When HfS2 (P-3m1) is measured, the band gap is 1.99 eV (1T, CdI2-type, 300 K, optical absorption).
Q: What does HSE06@PBE give for 1T-HfS₂?
A: The calculated VBM–CBM gap is 1.8 eV.